Simulation summary

Calculations on Mn2AuGa (P4/mmm) with r2SCAN yield a density of states N(E) averaged over approximately EF ± 0.4 eV of 0.385 states/eV per atom and a largest single-site spin moment (m_max) of 3.936 μ_B. In experiments on AsIn (wurtzite, P63mc), the band gap is 0.44 eV (nanostructure, 300 K, polarized photocurrent spectroscopy). With HSE06, we obtain for wurtzite AsIn (P6₃mc, #186) (+0.5% isotropic strain within the (0001) plane) a calculated smallest valence-to-conduction band gap at the same k-point of 0.494 eV. Calculations on monoclinic Ge₃Si₁₃ (Pm, #6) ((001)-plane biaxial strain: +1.5%, cell clamped out of plane) with PET-OMat-S (machine-learned potential) yield an E(ε) − E(0) of 6.005 meV per atom and a mean biaxial stress (tension positive) of 2.935 GPa. Calculations on HfSi2O6 (C222) (+1.2% shear strain between [100] and [001]) with PET-MAD-S 1.6+D3(BJ) (machine-learned potential) yield an E(ε) − E(0) of -0.024 meV per atom and a σ_shear of -0.009 GPa. With AM05, we obtain for Al3PAs2 (P3m1) (on the lattice of Ga3PAs2) a calculated smallest valence-to-conduction band gap at the same k-point of 2.199 eV. Calculations on trigonal Mg₂O₃Zn (P3̄m1, #164) with GW (G0W0@PBE) yield a calculated bandgap energy of 4.69 eV. Calculations on rhombohedral BaF₆Sn (R3̄, #148) with r2SCAN yield a calculated bandgap energy of 6.28 eV. With PBE, we obtain for zinc-blende AsGa (+0.75% isotropic strain within the (110) plane) a wavenumber of the lowest-lying optical phonon at the Brillouin zone centre (negative if imaginary) of 246.5 cm^-1. With PBE+U, we obtain for MgMn8O13 (R-3) a magnetic moment per atom of 1.46 μB/atom. With SevenNet-l3i5 (machine-learned potential), we obtain for ReO3-type O₃W (+1.6% strain along the [001] axis, no transverse cell relaxation) an E(ε) − E(0) of 6.413 meV per atom and a uniaxial stress (tension positive) of 8.680 GPa. Measurements on MgO (Fm-3m) find a volume of 9.34 Å³/atom (diffraction). With rev-vdW-DF2, we obtain for tetragonal MgO (P4/mmm, #123) an atomic volume of 16.1 Å^3/atom. With PET-OMAD-S (machine-learned potential), we obtain for rhombohedral Ge₂SSe (R3̄m, #166) a C44 of 58.95 GPa, a ν (Hill average) of 0.274, an aggregate compressional wave velocity VP of 4.626 km/s, a transverse elastic wave velocity in the polycrystal of 2.582 km/s and a Debye temperature ΘD from the average sound velocity of 314.0 K. With r2SCAN, we obtain for Ga2AlN3 (C2/m) an atomic volume of 9.0 Å^3/atom. Calculations on orthorhombic O₅Ta₂ (Cmmm, #65) with PBEsol yield a mh* (harmonic average over directions) of 2.160 mₑ. In the lab, NSc (Fm-3m) shows a volume of 10.94 Å³/atom (diffraction). Calculations on cubic NSc with SCAN yield an atomic volume of 11.3 Å^3/atom. With B3PW91, we obtain for rhombohedral ClCu₃S₃Te (R3m, #160) ((0001)-plane biaxial strain: +3%, cell clamped out of plane) a calculated smallest valence-to-conduction band gap at the same k-point of 1.795 eV. With PBEsol, we obtain for trigonal Co₃Sn₄V₄ (P3m1, #156) (at the lattice parameters of Co₃Ni₄Sn₄) (remark: doubtful: the run may have ended in a false, metastable or unconverged electronic or spin state) a spin polarization P close to the Fermi level of -6.90 % and a largest single-site spin moment (m_max) of 0.614 μ_B. Calculations on tetragonal BaHf₂O₆Sn (P4/mmm, #123) (at 2 gigapascals) with LDA (VWN) yield a calculated bandgap energy of 3.14 eV. With PBE, we obtain for orthorhombic B₄CoFe₃ (Imm2, #44) (uniaxial strain ε = +1% along [100]) an atomic volume of 8.0 Å^3/atom. With PBE, we obtain for hexagonal Co₂Ge (P6₃/mmc, #194) an atomic volume of 11.7 Å^3/atom. With PBEsol, we obtain for LiNO3 (R-3c) a static k value of 7.0. With PBEsol, we obtain for monoclinic Hg₂SSe (Cm, #8) an enthalpy of formation of -0.22 eV atom⁻¹. Calculations on cubic Cd₂RhW (Fm3̄m, #225) with r2SCAN (remark: doubtful: it includes the strain energy of another functional's geometry) yield an enthalpy of formation of 0.78 eV atom⁻¹. Calculations on ScInN2 (P3m1) with PET-MAD-S 1.6 (machine-learned potential) yield an atomic volume of 11.9 Å^3/atom.